Experimentally, unstrained CuS3Ta (Pnma) has a volume of 19.80 Å³/atom (diffraction). We ran PBEsol on CuS3Ta (space group No. 62) (+2% biaxial strain parallel to (001)) and found that its cell volume per atom is 19.5 Å³ per atom.